Benchmark for Sr2MnGe2O7 (P-421m)

Lattice constant a. Calculations give 8.296 Å with hybrid DFT (HSE06), 8.391 Å with PBE+U and 8.281 Å with DFT (r2SCAN). In the lab it is 8.287 Å (295 K, powder XRD) and 8.284 Å (2.5 K, powder neutron diffraction).

Lattice constant c. Calculations give 5.317 Å with DFT (r2SCAN), 5.337 Å with hybrid DFT (HSE06) and 5.399 Å with PBE+U. Experiment gives 5.319 Å (295 K, powder XRD).

Band gap. Calculations give 2.49 eV with r2SCAN+U, 1.82 eV with DFT (r2SCAN) and 3.45 eV with hybrid DFT (HSE06). In the lab it is 3.5 eV (powder, diffuse reflectance).